| formula | space group | measured | theory | remark | result |
|---|---|---|---|---|---|
| KSrTbWO6 | F-43m | - | HSE | 4f levels left out | calculated least direct gap 3.99 eV; calculated band gap with spin-orbit coupling 3.85 eV |
| M-GdTaO4 | - | - | HSE | - | calculated least direct gap 5.90 eV |
| orthorhombic Y2MnS4 | Cmc2_1, orthorhombic | - | HSE | - | calculated least direct gap 2.18 eV |
| ErTa7O19 | P-6c2 | - | HSE | 4f levels left out | calculated least direct gap 4.85 eV |
| cubic Dy2CdTe4 | Fd-3m, cubic | - | HSE | 4f levels left out | calculated least direct gap 0.62 eV |
| tetragonal CuInGeS4 | I-4, tetragonal | - | HSE | - | calculated least direct gap 1.95 eV; calculated band gap with spin-orbit coupling 1.94 eV |
| monoclinic Cd3TeSe2 | Cc, monoclinic | - | HSE | - | calculated least direct gap 1.45 eV; calculated band gap with spin-orbit coupling 1.26 eV |
| Pb3GeO5 | P21 | - | HSE | - | calculated least direct gap 3.31 eV |
| xilingolite (Pb3Bi2S6) | - | - | HSE | - | calculated least direct gap 1.01 eV; calculated band gap with spin-orbit coupling 0.47 eV |
| orthorhombic Ag2GeS3 | Cmc2_1, orthorhombic | smallest direct gap = 2.13 eV (powder, UV-vis diffuse reflectance) | HSE | - | calculated least direct gap 1.82 eV |
| rhombohedral MgSb2Te4 | R-3m, rhombohedral | - | HSE | - | calculated least direct gap 0.77 eV |
| β-PtO2 | Pnnm | - | HSE | - | calculated least direct gap 2.19 eV |
| Li5GaGe2O8 | P21 | - | HSE | - | calculated least direct gap 5.04 eV |
| monoclinic La2FeO5 | P2_1/c, monoclinic | - | HSE | - | calculated least direct gap 2.10 eV; density 5.64 g/cm³; energy above competing phases 73 meV/atom |
| monoclinic Cs3GeTe3 | C2/c, monoclinic | - | HSE | - | calculated least direct gap 1.93 eV |
| tetragonal TiSn2O6 | P4_2/mnm, tetragonal | - | HSE | - | calculated least direct gap 3.56 eV; calculated band gap with spin-orbit coupling 3.56 eV |